[r2SCAN+rVV10] ordered Hf₀.₂₅Zr₀.₇₅O₂ (space group P4̄2m, no. 111): computed band gap E_g = 4.7 eV
[HSE06@PBE] ordered Ge₀.₅Si₀.₅O₂ (space group P1, no. 1), 25% unlike-species pairs, P1 ordering: computed band gap E_g = 5.7 eV
[PBE] Dy₂O₂Te (space group I4/mmm, no. 139), ε_biax = -0.75% in the (001) plane: average volume per atom = 20 A^3/atom [experiment: unstrained Dy2O2Te (I4/mmm): volume = 19.09 Å³/atom (diffraction)]
[PBE] Ga7P4As2Sb (space group R3m), -1.5% uniaxial strain along [0001]: avg. transverse strain ε_T = 0.278 %
[PBE] CsLaBi2O7 (space group P4/mmm) (remark: doubtful): near-Fermi-level density of states (DOS, window half-width ≈ 0.4 eV) = 0.140 states/eV per atom
[PBEsol] HfSi₂C₃ (space group P6₃mc, no. 186) (remark: doubtful): ε_∞ (isotropic average) = 11.51, mean long-wavelength refractive index = 3.392
[PBEsol] intermetallic FeCd₁₃ (space group C2/m, no. 12), +3% uniaxial deformation along [010]: a-axis length = 11.68 Å, lattice parameter b = 8.666 Å, cell length c = 5.656 Å, calculated density = 8.963 g cm⁻³, average nearest-neighbour interatomic distance = 2.854 Å, shortest Cd–X distance (X in the first shell) = 2.828 Å
[MACE-MPA-0 (machine-learned potential)] intermetallic RhCo (space group Fd3̄m, no. 227): S-wave velocity of the polycrystalline material = 3.405 km s⁻¹, Debye temperature derived from elastic moduli = 479.9 K
[MACE-MPA-0 (machine-learned potential)] HfZr₂SiO₈ (space group Pmmm, no. 47): bulk elastic modulus = 209 GPa
[PBEsol] AgInW2O8 (space group P2/c), -2.4% biaxial strain in the (001) plane: average volume per atom = 12 A^3/atom [experiment: unstrained AgInW2O8 (P2/c): volume = 12.95 Å³/atom (diffraction)]
[HSE06@PBE] aluminum oxide (Al₂O₃) (space group C2/m, no. 12), at 7.5 GPa: computed band gap E_g = 6.8 eV [experiment: Al2O3 (θ, C2/m) at ambient pressure: band gap = 7.4 eV]
[PET-MAD-S 1.6+D3(BJ) (machine-learned potential)] Sb2Se3 (space group Pnma), +1.5% biaxial strain in the (100) plane, other dimensions held: E_strain = 2.664 meV/atom, avg. in-plane stress (+ = tension) = 0.972 GPa
[HSE06@PBE] ordered In₀.₇₅Al₀.₂₅P₀.₅As₀.₅ (space group Cm, no. 8), ε_biax = -2% in the (001) plane: computed band gap E_g = 1.4 eV
[PET-OMAD-S (machine-learned potential)] HfSF₂ (space group P4/mmm, no. 123): single-crystal elastic constant C44 = 24.18 GPa, ν_VRH = 0.299, polycrystalline longitudinal sound velocity = 5.656 km s⁻¹, S-wave velocity of the polycrystalline material = 3.028 km s⁻¹, Debye temperature derived from elastic moduli = 368.5 K
[WC] ordered W₀.₅Mo₀.₅O₃ (space group Pmm2, no. 25) (remark: doubtful: the gap is so narrow that the bands may be crossed or inverted): computed direct band gap = 0.459 eV
[PBE] intermetallic PtMn₂ (space group Immm, no. 71) (remark: not the ground state): average volume per atom = 15 A^3/atom